DFT results

[PBEsol with the coupling to phonons] ScHf3CN3 in Pm-3m, cubic: electronic heat capacity coefficient γel = 5.71 mJ/(mol K²)
[r2SCAN] CrP in Pnma, orthorhombic: maximum local magnetic moment = 2.32 μB, magnetisation μ0M = 0.00 T, magnitude of the spin polarization at the Fermi level = 0.0 %, energy change from FM to the most stable non-FM ordering = -70 meV per magnetic atom
[r2SCAN] MgHfN2 in R-3m, rhombohedral: B0 = 197 GPa
[r2SCAN, averaged at 300 K] TlSeH in P4/nmm: average effective mass of holes = 0.40 m₀
[r2SCAN] Pd2B in P-3m1, trigonal: bandwidth of hyperbolic dispersion = 0.00 eV, chroma = 2, CIELAB L* = 74, a* (CIE 1976 L*a*b*) = -1, CIELAB yellow-blue coordinate b* = 2, lowest principal plasma energy = 6.68 eV
[r2SCAN, of the electrons alone, at long wavelengths] Li6MgBr6Cl2 in Cm, monoclinic: index of refraction (n) = 1.610, linear birefringence = 0.013
[r2SCAN+rVV10] Sc2Te3 in R-3c, rhombohedral, spin polarisation off: calculated Eg (direct) = 0.65 eV
[r2SCAN, from the Fermi surface] TaNbS in P4/nmm, tetragonal: mean plasma frequency = 3.23 eV
[vdW-DF3-opt2] AgBr2 in C2/m, monoclinic: mass per unit volume = 5.42 g cm⁻³, density of states at the Fermi energy = 0.622 per eV per atom
[r2SCAN] Li3Th(CN2)3(N3) in R-3m, rhombohedral: mean atomic volume = 12.7 Å^3/atom
[r2SCAN] grumiplucite (Bi2HgS4) in C2/m, monoclinic: mass per unit volume = 6.75 g cm⁻³, signed distance to the hull of all other phases (positive above) = -15 meV per atom, cohesive energy Ec = 2.80 eV atom⁻¹ [lab value: density 7 g/cm³ (grumiplucite, calculated from X-ray cell)]
[r2SCAN+rVV10] β-SrBr2 in Fm-3m: mean atomic volume = 33.1 Å^3/atom [lab value: SrBr2 (P4/n): volume 32.08 Å³/atom (diffraction)]